Computed values

formula  space group  system  method  formation energy [eV per atom]  expt.
orthorhombic LaEuAl2O6  Imm2, orthorhombic  -  DFT (r2SCAN)  -3.44  -
NaLiLu2O4  C2/c  -  hybrid DFT (HSE06)  -2.93  -
trigonal NaGdAu2Ge2  P-3m1, trigonal  -  DFT (PBE)  -0.52  -
cubic LuPt2Cd  Fm-3m, cubic  -  DFT (r2SCAN)  -0.92  -
hexagonal TlAg5S3  P63/mcm, hexagonal  -  DFT (PBE)  -0.14  -
tetragonal MgPb5  P4/mcc, tetragonal  -  DFT (r2SCAN)  0.03  -
beta2-Na2UF6  -  -  r2SCAN+U  -3.60  -
cubic Nb6IrAl  Pm-3, cubic  -  DFT (r2SCAN)  -0.38  -
zircon-type LuPO4  I41/amd  -  DFT (r2SCAN)  -3.26  formation enthalpy -1956 kJ/mol (powder, 298.15 K, oxide-melt solution calorimetry)
alpha-Fe2O3  R-3c, rhombohedral  -  DFT (r2SCAN)  -1.53  formation enthalpy -822.2 kJ/mol (trigonal, 293 K)
orthorhombic Ca2ZrAu3Sn3  Imm2, orthorhombic  -  DFT (r2SCAN)  -0.71  -
monoclinic LaCuZnAs2  Cm, monoclinic  -  r2SCAN+rVV10  -0.84  -
rhombohedral KPt2Te3  R-3m, rhombohedral  -  DFT (PBE)  -0.59  -
rhombohedral MoO2F2  R3, rhombohedral  -  r2SCAN+rVV10  -2.40  MoO2F2 (phase not stated): formation enthalpy -1200 kJ/mol (298 K)
monoclinic Li2NiMoO4  P2/c, monoclinic  -  r2SCAN+U  -1.91  -
cubic Co2AlB  Fm-3m, cubic  -  DFT (r2SCAN)  -0.05  -
orthorhombic CaO2H2  Pnma, orthorhombic  -  DFT (PBE)  -1.87  CaO2H2 (P-3m1): formation enthalpy -986.09 kJ/mol (single crystal, 298.15 K, solution calorimetry)
Ti2VIn  P42/mmc  -  DFT (PBE)  -0.02  -
orthorhombic ZnVSiO4  Imma, orthorhombic  -  r2SCAN+U  -2.42  -
tetragonal Gd3Pt4Se  P4/mmm, tetragonal  -  DFT (r2SCAN)  -1.34  -
SrCrF6  C2/m  -  r2SCAN+U  -3.31  -
hexagonal LaCo3B2  P6/mmm, hexagonal  no spin  DFT (r2SCAN)  -0.24  -
Lu3YTeSe5  Cm  -  optB86b-vdW  -1.75  -
L12 FePt3  Pm-3m  -  DFT (PBE)  -0.21  formation enthalpy -82.6 kJ/mol, or -0.214 eV per atom (give or take 0.024)
trigonal Li3MoIr3  P3m1, trigonal  no spin  DFT (r2SCAN)  -0.17  -
tetragonal UPd2Al2  P4/nmm, tetragonal  -  DFT (r2SCAN)  -0.65  -
rhombohedral BaCeO3  R-3c, rhombohedral  no spin  DFT (r2SCAN)  -3.35  BaCeO3 (Pnma): formation enthalpy -1690 kJ/mol, or -3.503 eV/atom (298.15 K, solution calorimetry in HCl + KI)
cubic CaAuSn  F-43m, cubic  -  DFT (r2SCAN)  -0.71  -
hexagonal MnS  P63/mmc, hexagonal  -  hybrid DFT (HSE06)  -1.17  MnS (α, Fm-3m): formation enthalpy -51.2 kcal/mol (298 K)
monoclinic Hg4SeS3  Pm, monoclinic  -  r2SCAN+rVV10  -0.21  -
triclinic Tl6ThI10  P-1, triclinic  -  r2SCAN+rVV10  -0.90  -
tetragonal B2CS  P-4m2, tetragonal  -  DFT (r2SCAN)  -0.18  -